Calculated properties

Formula	Space group	Method	Result	lab value
Zr2Mn3Co3Ir2	R3m	r2SCAN	formation energy -0.4 eV atom⁻¹	-
cubic Ti₂TcBe	Fm3̄m	r2SCAN	G 68 GPa; Young's modulus E 179 GPa	-
PtRuTe4	P2/m	r2SCAN	density 9.08 g/cm^3; decomposition energy (negative if stable) 131 meV per atom; cohesive energy per atom 3.79 eV atom⁻¹; density of states at the Fermi energy 0.64 per eV per atom	-
monoclinic V₄AsCl₅	C2/m	r2SCAN	formation energy -1.3 eV atom⁻¹	-
trigonal Cs₃RbCr₂O₈	P3̄m1	r2SCAN	magnetic moment per atom 0.0 μ_B/atom	-
hexagonal La₂LuAl₃	P6₃/mmc	r2SCAN	magnetic moment per atom 0.0 μ_B/atom	-
monoclinic Cs₅AuTe₂	C2/c	PBE	density 3.57 g/cm^3; decomposition energy (negative if stable) 55 meV per atom; cohesive energy per atom 2.24 eV atom⁻¹	-
(201) monoclinic Bi₂OCl₂F₂ surface	C2/m	r2SCAN+rVV10	surface formation energy 0.3 J m-2	-
monoclinic (ClO₂)SbF₆	P2/c	diffusion Monte Carlo on cohesion (with LDA's fixed nodes, against r2SCAN+rVV10)	change in cohesive energy on going from DFT to diffusion QMC -0.16 eV atom⁻¹	-
trigonal U₂N₃	P3̄m1	r2SCAN	density 12.54 g/cm^3; decomposition energy (negative if stable) 27 meV per atom; cohesive energy per atom 6.70 eV atom⁻¹; density of states at the Fermi energy 0.35 per eV per atom	density 12.45 g/cm³ (β, hexagonal)
tetragonal KCr₂OF₅	P4/mmm	r2SCAN+U	formation energy -2.8 eV atom⁻¹	-
cubic LiTaOsAl	F4̄3m	PBE	density 11.43 g/cm^3; decomposition energy (negative if stable) -19 meV per atom; cohesive energy per atom 5.77 eV atom⁻¹; density of states at the Fermi energy 0.71 per eV per atom	-
tetragonal RbPb₂Ta₃O₁₀	P4/mmm	HSE06	calculated Eg 3.1 eV	-
NaMnF3	Pnma	r2SCAN+U	atomic volume 13 Å³ per atom	volume 12.76 Å³/atom (diffraction)
orthorhombic TlInO₂Cl₂	Pmm2	HSE06	calculated minimum direct band gap 2.97 eV	-
orthorhombic ScMn₆Fe₂Ge₄	Cmmm	r2SCAN	density 6.54 g/cm^3; cohesive energy per atom 3.80 eV atom⁻¹	-